DFT results

Formula & Space group & Case & Theory & Remark & Result & observed \\
\hline
SnGa3Au4Ca2 & C222 & Zn replacing Au (Zn_Au) (site 3 of 3), 1 out of 12 & HSE06 hybrid DFT & - & density of electronic states g(E) within roughly 0.4 eV on either side of the Fermi level 0.336 states/eV per atom & - \\
CsC2O2 & C2/m & B replacing C (B_C), 1 out of 16 & DFT (PBEsol) & - & cell spin magnetic moment 1 Bohr magnetons; largest local spin magnetic moment μ_spin 0.101 Bohr magnetons & - \\
Mo2VTiN4(11-20) surface & P-6m2 & film 5.6 angstroms in thickness & HSE12 & doubtful & calculated direct band gap 0.273 eV & - \\
Pd2Sc2Ca(100) surface & P4/mbm & film 11.7 angstroms in thickness & HISS & - & calculated electronic band gap 0.00 eV & - \\
AuRhMg2 & Fm-3m & - & MS1 & - & density of electronic states g(E) within roughly 0.2 eV on either side of the Fermi level 0.468 states/eV per atom; mean Fermi velocity ⟨v_F⟩ 5.856 10⁵ m/s & - \\
AuPtTi(101) surface & P4/nmm & film 9.3 angstroms in thickness & HSE06 hybrid DFT & - & density of electronic states g(E) within roughly 0.2 eV on either side of the Fermi level 0.417 states/eV per atom & - \\
A15 AuV3 & - & Lu replacing Au (Lu_Au), with 12.5% lutetium & HSE06 hybrid DFT & - & density of electronic states g(E) within roughly 0.4 eV on either side of the Fermi level 0.755 states/eV per atom & - \\
PdLa2Ge2 & C2/m & neutral H interstitial defect (H_i), 30 atoms per supercell & DFT (PBEsol) & - & density of electronic states g(E) within roughly 0.4 eV on either side of the Fermi level 0.601 states/eV per atom & - \\
AuSbS2 & P-1 & neutral vacancy on the Sb sublattice (V_Sb), 32 atoms per supercell & r²SCAN+D3(BJ) & - & average outward displacement of the defect's nearest neighbors -0.332 Å; largest atomic shift in the host crystal 1.412 Å & - \\
aluminium oxide (Al2O3) & Pm & - & HSE06 hybrid DFT & - & calculated widest DOS gap near the Fermi level E_F 6.294 eV; calculated E_LUMO − E_HOMO 6.294 eV & Al2O3 (phase not stated): band gap 9.0 eV (approximate) \\
ZnCd2S2Se & P1 & In replacing Cd (In_Cd) (site 4 of 4), 1 out of 8 & r2SCAN meta-GGA & - & length of lattice vector a 4.080 Å; length of lattice vector b 7.119 Å; c-axis lattice parameter 11.02 Å; mean dopant-site bond length (CN = 4) 2.661 Å; relative change in volume per atom 1.307 % & - \\
Hf3ZrNi4Ga2Sb2 & C2 & - & HSE06 hybrid DFT & - & E_form -0.80 eV per atom & - \\
Ba2Cu2BiS5 & C2/m & (010) surface, 6.0 Å film & HSE06 hybrid DFT & - & E_vac − E_F 4.33 eV & - \\
Nb3B4 & Immm & - & r2SCAN meta-GGA & - & length of lattice vector a 3.145 Å; length of lattice vector b 3.302 Å; c-axis lattice parameter 14.10 Å; calculated density 7.304 g/cm3; mean nearest-neighbour (NN) spacing 2.071 Å; closest atom–atom distance 1.811 Å & a = 3.137, b = 3.305, c = 14.82 Å (diffraction, on the paper's own axes), density 7.32 g/cm³ (X-ray) \\
Sn2Au(001) surface & C2/c & film 10.7 angstroms in thickness & HISS & - & E_vac − E_F 4.41 eV & - \\
Zn3Hf5 & P4/mmm & neutral vacancy on the Zn sublattice (V_Zn) (8-fold site), Hf-rich limit, 32-atom supercell & r2SCAN meta-GGA & - & defect formation enthalpy ΔH_f 1.14 eV & - \\
TlHg2WF6 & Immm & O replacing F (O_F) (site 1 of 2), 1 out of 18 & r²SCAN+SOC & - & density of electronic states g(E) within roughly 0.4 eV on either side of the Fermi level 0.485 states/eV per atom & - \\
GaB4AsP3Sb & P1 & - & DFT (PBEsol) & - & E_form -0.12 eV per atom & - \\
Al4CdP4Se & R3m & neutral vacancy on the P sublattice (V_P) (site 2 of 4), 40 atoms per supercell & WC & doubtful: the moment doesn't fit the electron count, so bands are partly filled on this k-mesh & cell spin magnetic moment 0.556 Bohr magnetons; largest local spin magnetic moment μ_spin 0.104 Bohr magnetons & - \\
SrAg2SnS4 & I222 & - & DFT (PBEsol) & - & V/N 23.1 Å3/atom & - \\
GaIn4As2Sb3(100) surface & I-4m2 & film 6.7 angstroms in thickness & r²SCAN+D3(BJ) & doubtful: it includes the strain energy of another functional's geometry & surface energy σ 0.62 J/m^2 & - \\
Pd7MgTe2 & Fmmm & S replacing Te (S_Te), 1 out of 6 & DFT (PBEsol) & - & density of electronic states g(E) within roughly 0.4 eV on either side of the Fermi level 0.482 states/eV per atom & - \\
PdMg3 & P63cm & - & r2SCAN meta-GGA & doubtful: the k-mesh, or the interpolation on it, may be too coarse & length of lattice vector a 8.008 Å; c-axis lattice parameter 8.291 Å & a = 7.987, c = 8.422 Å (293 K, diffraction) \\
NiSrGe2(11-20) surface & R-3m & film 6.0 angstroms in thickness & r2SCAN meta-GGA & - & mean nearest-neighbour (NN) spacing 2.580 Å; separation of the film's two opposite outermost atomic planes 4.499 Å; closest atom–atom distance 2.354 Å & - \\
ScYN2(010) surface & C2/m & film 9.9 angstroms in thickness & r2SCAN meta-GGA & - & mean nearest-neighbour (NN) spacing 2.163 Å; separation of the film's two opposite outermost atomic planes 8.406 Å; closest atom–atom distance 2.092 Å & - \\
In5NiRh4 & P4/mmm & Al replacing In (Al_In) (site 1 of 3), 1 out of 20 & PET-MAD-S 1.6 (machine-learned potential) & - & ΔE_sub -0.91 eV & - \\
Fe10B4GaGe & I422 & - & MACE-MPA-0 (machine-learned potential) & - & compression modulus 191 GPa & - \\
VW3S5Se3 & Pm & neutral vacancy on the Se sublattice (v_Se) (site 1 of 3), 24 atoms per supercell & rVV10 & - & density of electronic states g(E) within roughly 0.4 eV on either side of the Fermi level 0.373 states/eV per atom & - \\
TiTl2LiCl6(10-10) surface & R-3 & film 6.0 angstroms in thickness & DFT-LDA & - & E_vac − E_F 4.20 eV & - \\
strontium sulphide (SrS) & - & (001)-oriented film, ~15 Å thick, outermost Sr replaced by Zn & HSEsol & - & calculated electronic band gap 0.99 eV & - \\
Li2CuAgO4 & Pmm2 & - & OFR2 & - & V/N 11.2 Å3/atom & - \\
FeMnLaSi2 & I-4m2 & neutral Fe-on-Si antisite (Fe_Si), 25 atoms per supercell & r2SCAN meta-GGA & - & density of electronic states g(E) within roughly 0.4 eV on either side of the Fermi level 0.696 states/eV per atom; spin polarization near the Fermi level -29.91 %; cell spin magnetic moment 31.86 Bohr magnetons; largest local spin magnetic moment μ_spin 3.514 Bohr magnetons & - \\